Calculated properties

rhombohedral Ni$_3$Ca$_2$As [R-3m] was studied in PBEsol+DMFT, where its calculated band-gap energy equals 0.00 eV.
Within r2SCAN, tetragonal In$_2$AuSrGe [I4mm] (uniaxially strained by +0.5% along [110]) is found to have a calculated band-gap energy of 0.00 eV.
rhombohedral SrCdSn₂O₆ [R3, rhombohedral] was studied in HSE06, where its calculated band-gap energy equals 2.89 eV.
Within r²SCAN+rVV10, rhombohedral ZnCN$_2$ [R-3m] is found to have a calculated band-gap energy of 2.50 eV. In the lab, ZnCN2 (I-42d) shows a band gap of 4.32 eV (indirect gap).
Within LDA, tetragonal In$_4$AgNi [P4/mmm] is found to have a calculated band-gap energy of 0.00 eV.
Within HSE12, t-ZrO$_2$ (uniaxially strained by -2% along [001]) is found to have a calculated band-gap energy of 6.04 eV. Experiment gives unstrained ZrO2 (tetragonal, P42/nmc) a band gap of 5.8 eV.
Within HISS, cubic TiMgF$_6$ [Fm-3m] is found to have a calculated band-gap energy of 7.89 eV.
tetragonal Al$_3$In$_2$Sb$_5$ [I-4m2] (under 1 GPa) was studied in PBEsol, where its calculated band-gap energy equals 0.78 eV.
Within HSE06, monoclinic BiCuO$_2$ [C2/m] is found to have a calculated band-gap energy of 2.29 eV.
Within MS2, rhombohedral AuAg$_3$Te$_2$ [R32] is found to have a calculated band-gap energy of 0.94 eV. Experiment gives AuAg3Te2 (cubic petzite, I4132) a band gap of 0.58 eV (powder, 300 K, UV-Vis-NIR diffuse reflectance).
Within HSE06, tetragonal Cu$_2$CaSiO$_4$ [I-42m] (remark: doubtful: it relaxed to a cell whose proportions differ from the given one's by over 8%) is found to have a calculated band-gap energy of 2.06 eV.
GeSi5N8 [F-43m] (-1.6% uniaxial strain along [111]) was studied in r2SCAN, where its calculated band-gap energy equals 3.86 eV.
cubic TaAlBa$_2$O$_6$ [Fm-3m] (under 8 GPa) was studied in DSH, where its calculated band-gap energy equals 6.45 eV.
Within HSE06, K2CdBr2Cl2 [C2/m] (-2.25% biaxial strain in the (001) plane) is found to have a calculated band-gap energy of 4.55 eV.
rhombohedral AlTiBiLaO$_6$ [R3] was studied in HSE06, where its calculated band-gap energy equals 1.74 eV.
NiAs-type AlAs [P6$_3$/mmc] (under biaxial strain of -1.2% in the (0001) plane) was studied in LDA, where its calculated band-gap energy equals 0.00 eV. When unstrained AlAs (F-43m) is measured, the band gap is 2.17 eV (298 K).
Within M08-HX, wurtzite SiGe [P6$_3$mc] ((0001) plane strained biaxially by +2.4%, remaining dimensions unchanged) is found to have a calculated band-gap energy of 2.81 eV. Experimentally, Si0.5Ge0.5 (alloy, amorphous) has an optical gap of 1.43 eV (film, hydrogenated a-Si,Ge:H, about 50 at.% Ge, magnetron sputtered, Tauc plot).
orthorhombic HgCd$_3$Te$_4$ [Amm2] was studied in SCAN+rVV10, where its calculated band-gap energy equals 0.51 eV. When Cd0.75Hg0.25Te (alloy, F-43m) is measured, the optical gap is 1.03 eV (film, electrodeposited, annealed at 300 C, optical absorption).
Ti2TeSe5 [Pm] was studied in HSE06+D3(BJ), where its calculated band-gap energy equals 0.00 eV.
monoclinic Cd$_2$PbRb$_2$Se$_4$ [C2/m] (uniaxially strained by +3% along [010]) was studied in HSE06, where its calculated band-gap energy equals 2.03 eV.
monoclinic AuAgSe [P2$_1$/m] was studied in GW (G₀W₀@r²SCAN), where its calculated band-gap energy equals 1.32 eV.
In2Sb2S3Se3 [R3m] (+1% biaxial strain in the (0001) plane) was studied in HSE06+D3(BJ), where its calculated band-gap energy equals 1.23 eV.
Within HSE06, rhombohedral CdGeBr$_6$ [R-3] (at the lattice parameters of CdSiBr$_6$) is found to have a calculated band-gap energy of 1.62 eV.
hexagonal TlY$_2$CsSe$_4$ [P-6m2] (uniaxially strained by +1% along [0001]) was studied in M06-SX, where its calculated band-gap energy equals 2.53 eV.